Calculations on TlTaS3 (Pnma) (on the r2SCAN structure) with evGW0 yield a calculated energy band gap of 1.42 eV. In the lab, TlTaS3 (Pnma) shows a band gap of 0.78 eV (chain structure of edge-sharing double octahedra, powder, optical measurement).
Calculations on CeCu2Si2 (I4/mmm) with revPBE+D3 yield a lattice parameter a of 3.991 angstrom and a unit-cell parameter c of 9.679 angstrom. Measurements on it find a = 4.102, c = 9.925 Å (ThCr2Si2 type, polycrystal, annealed sample, <200 ppm Fe, X-ray Guinier powder).
Calculations on cubic barium zirconium oxide (Pm-3m) with revTPSS yield a lattice parameter a of 4.208 angstrom. In experiments on it, a = 4.188 Å (powder X-ray diffraction).
Calculations on diaspore (AlO(OH)) (Pnma) with r2SCANh yield a second-order elastic constant C33 of 259 GPa, a second-order elastic constant C44 of 102 GPa and a second-order elastic constant C66 of 134 GPa.
Calculations on manganese(II) niobate (MnNb2O6) (Pbcn) with PBE0 yield a static ε_r of 23.2. Experimentally, it has a static permittivity of 22.4 (ceramic, microwave frequency).
With AM05, we obtain for dinickel orthosilicate (Ni2SiO4) (Fd-3m) a spin magnetic moment μ_S on the nickel atom of 1.52 μ_B. Measurements on Ni2SiO4 (Pnma) find an ordered moment of 2.08 μB (for Ni, 2 K, neutron powder diffraction).
With PET-OMat, harmonic, on a structure that the potential relaxed and DFT didn't, we obtain for kyawthuite (bismuth antimonate) (remark: without LO-TO splitting) a top zone-centre optical mode of 727 cm-1. In the lab, it shows a highest zone-centre phonon of 783 cm⁻¹ (powder, Raman).
With r2SCAN+D4, we obtain for rocksalt lead monotelluride a longitudinal elastic wave velocity of 3.07 km s⁻¹, a transverse speed of sound of 1.83 km s⁻¹ and a T_Debye of 176 K. As measured, it has a longitudinal speed of sound of 2910 m/s (300 K, ultrasonic pulse-echo), a transverse speed of sound of 1600 m/s (NaCl type) and a Debye temperature of 176.7 K (rock salt, 0 K, from elastic constants, ultrasonic wave velocity).
With r2SCAN-L, we obtain for tantalum(IV) chloride (TaCl4) (C2/m) a formation enthalpy of -1.52 eV per atom. When it is measured, the formation enthalpy is -705 kJ/mol (monoclinic, 298 K).
With r2SCAN+D3, we obtain for D8m Cr5Si3 a spin magnetic moment μ_S on the chromium atom of 2.11 μ_B and a spin magnetic moment μ_S on the silicon atom of 0.00 μ_B.
With B3LYP, we obtain for wolframite-type magnesium molybdate (P2/c) a formation enthalpy of -2.48 eV per atom. As measured, MgMoO4 (C2/m) has a formation enthalpy of -1401.2 kJ/mol, or -2.4205 eV/atom (298 K).
With HSE06+D3, we obtain for holmium(III) phosphate (HoPO4) (I4_1/amd) (remark: 4f levels left out) a calculated smallest direct band-gap energy E_g,dir of 8.23 eV.
With MS2, we obtain for orthorhombic vanadium hemicarbide a lattice parameter a of 4.502 angstrom, a lattice parameter b of 5.735 angstrom and a unit-cell parameter c of 4.988 angstrom. In the lab, it shows a = 4.57, b = 5.742, c = 5.026 Å (diffraction, on the paper's own axes).
With rVV10, we obtain for neodymium scandium oxide (NdScO3) (Pnma) a cell volume per atom of 13.3 A^3/atom. As measured, NdScO3 (Pnma) has a volume of 12.91 Å³/atom (diffraction).
Calculations on NaCl-type rubidium bromide with hybrid DFT (HSE06) yield a static ε_r of 5.3. In the lab, it shows a static permittivity of 4.9 (NaCl structure, 298 K).
With LAK, we obtain for zinc monoselenide (ZnSe) a cell volume per atom of 23.8 A^3/atom. In the lab, ZnSe (F-43m) shows a volume of 22.55 Å³/atom (diffraction).
With rVV10, we obtain for Heusler Pd2HfGa a lattice parameter a of 6.470 angstrom.
Calculations on K3Nb2AsSe11 (Cc) with revTPSS yield a lattice parameter a of 14.995 angstrom, a lattice parameter b of 13.202 angstrom, a unit-cell parameter c of 9.961 angstrom and a unit cell parameter beta of 99.15 deg.
Calculations on CdI2-type titanium(II) chloride (P-3m1) with r2SCAN+U+rVV10 (remark: it relaxed far from the starting structure; in its own antiferromagnetic order) yield a net magnetization of 0.00 μ_B/atom.
With BLYP, we obtain for lithium trivanadate (LiV3O8) (P2_1/m) a frequency of the highest optical mode at Γ with LO–TO splitting of 1010 cm-1.
With HISS, we obtain for Ba3Dy2P4S16 (Pbcn) (on the r2SCAN structure) (remark: 4f levels left out) a calculated energy band gap of 3.85 eV.
Calculations on Ba2GdInTe5 (Cmc2_1) with r2SCAN+rVV10 yield a cohesive energy of 4.22 eV per atom.
Calculations on YCo3B2 (P6/mmm) with LAK yield a formation enthalpy of -0.20 eV per atom.
Calculations on tetragonal dimolybdenum nitride with rev-vdW-DF2 yield a lattice parameter a of 4.242 angstrom and a unit-cell parameter c of 7.980 angstrom. Experiment gives it a = 4.21, c = 8.06 Å (tetragonal).